Calculated properties

| formula | symmetry | case | method | remark | cell volume per atom [A^3/atom] | experimental value |
|---|---|---|---|---|---|---|
| Mn3Pt | Pm-3n | - | r²SCAN | - | 15.2 | Mn3Pt (Pm-3m): volume 14.08 Å³/atom (diffraction) |
| N | C2/c | under 6 GPa | HSE06+D3 | - | 13.8 | - |
| Ga2TeS | R3m | - | HSE06+D3 | - | 26.4 | - |
| Ca2Rh3Pt | R-3m | under 2.5 GPa | r2SCAN-L | - | 17.8 | - |
| Ti4GaC3 MAX phase | - | -2% equibiaxial strain in (0001) | r²SCAN | - | 11.6 | - |
| Cu2CdGeSe4 | Fmm2 | - | SevenNet-l3i5 (machine-learned potential) | - | 23.9 | - |
| Au2HgSnS2Te2 | Fmm2 | - | MACE-MPA-0 (machine-learned potential) | - | 29.7 | - |
| UCo2P2 | P4/nmm | - | MACE-MPA-0 (machine-learned potential) | - | 13.7 | - |
| In4BAs3Sb2 | R3m | +1% equibiaxial strain in (11-20) | PET-OMat-S (machine-learned potential) | - | 29.0 | - |
| Hf5Ga3 | P4/mmm | - | PET-OMat-S (machine-learned potential) | doubtful: it relaxed to a cell whose proportions differ from the given one's by over 8% | 19.6 | Hf5Ga3 (P63/mcm): volume 19.48 Å³/atom (diffraction) |
| C26H34N4 | P-1 | under 3 GPa | r2SCAN+D3(BJ) | doubtful: the cell isn't fully relaxed | 6.9 | C26H34N4 (P-1) at ambient pressure: volume 8.30 Å³/atom (173 K, diffraction) |
| TaCu2 | Immm | - | PET-OMat-S (machine-learned potential) | doubtful: it relaxed to a cell whose proportions differ from the given one's by over 8% | 14.0 | - |
| C4H10 | P21/c | - | PET-OMAD-S+D3(BJ) (machine-learned potential) | - | 7.3 | - |
| Ta8Nb2MnMo | I4/mmm | - | GGA-PBEsol | - | 16.8 | - |
| WNi7 | P-6m2 | - | PET-OMat-S (machine-learned potential) | - | 11.3 | - |
| WCoSi | F-43m | - | DFT-LDA | - | 13.6 | - |
| beta-MgMoO4 | C2/m | uniaxial strain ∥ [100]: +1.5% | r²SCAN | - | 13.4 | unstrained MgMoO4 (C2/m): volume 13.23 Å³/atom (293 K, diffraction) |
| CaTl2Po4 | I4/mmm | - | GGA-PBEsol | - | 34.7 | - |
| Cd5HgS4Se2 | P3m1 | - | GGA-PBEsol | - | 26.1 | - |
| NbNiSi3 | Cmmm | uniaxial strain ∥ [001]: +0.8% | r²SCAN | - | 14.3 | - |
| CaCePd2As2 | Pmma | uniaxial strain ∥ [001]: -2.4% | PET-OMat-S (machine-learned potential) | - | 21.2 | - |
| V2Sn2S3Se5 | P3m1 | spin-restricted | rev-vdW-DF2 | - | 21.8 | - |
| Ba2SrCaSe3S | C2/m | C2/m-type order, 42% pairs of dissimilar atoms | r²SCAN | - | 31.6 | - |
| RaMnSeO6 | P312 | at 6 GPa | r²SCAN | - | 13.5 | - |
| LiCo3C | Pm-3m | - | SevenNet-l3i5 (machine-learned potential) | - | 10.4 | - |
| Sr2MgO2I2 | C2/m | +1% biaxial strain in the (001) plane | r²SCAN | - | 25.3 | - |
| Cd4MgO5 | R3m | under 8 GPa | r²SCAN | - | 14.5 | - |
| MnPt2Ni3 | Pmmm | under 4 GPa | r²SCAN | - | 12.6 | - |
| Ba2OPo | P4/nmm | - | PET-MAD-S 1.6 (machine-learned potential) | - | 32.7 | - |
| YInHf2O7 | Imma | - | SevenNet-l3i5 (machine-learned potential) | - | 13.1 | - |
| Li2MgCoN2 | R3m | - | r²SCAN | not the ground state; doubtful | 9.7 | - |
| CaAg2GeO4 | I222 | - | GGA-PBEsol | - | 13.8 | - |